Computed values

Task: estimate the DFT-LDA result for VSbO5 (Amm2).
Answer: orientationally averaged effective hole mass (harmonic average) 2.461 m_0

Q: What does SevenNet-l3i5 (machine-learned potential) give for PbTiO2S (P4/mmm)?
A: The E_f is -1.7 eV/atom.

Task: estimate the RPBE result for millerite (NiS) (R3m) (+1% biaxial strain in the (0001) plane).
Answer: electronic DOS in a window of about ±0.2 eV centered on the Fermi energy 0.481 states/eV per atom

Q: What does PET-OMat-S (machine-learned potential) give for t-HfO2 (remark: without LO-TO splitting)?
A: The highest optical phonon frequency at Γ is 659 cm-1.
Experimentally, HfO2 (P21/c) has a highest zone-centre phonon of 773 cm⁻¹ (Raman scattering).